Calculated properties

ruthenium oxide (RuO2) [C2/m], under biaxial strain of +1% in the (001) plane | PBEsol | volume: 11 Å³ per atom [experiment: unstrained RuO2 (P42/mnm): volume = 10.45 Å³/atom (diffraction)]
barium nickel chloride (BaNiCl6) [R-3m] | PBEsol | volume: 23 Å³ per atom
intermetallic Y3Pt2Ag3 [P-62m] | SevenNet-0 (machine-learned potential) | volume: 22 Å³ per atom
Cd3Mg3S2Se4 [P3m1], -1% strain applied along the [11-20] axis | HSE06 | volume: 26 Å³ per atom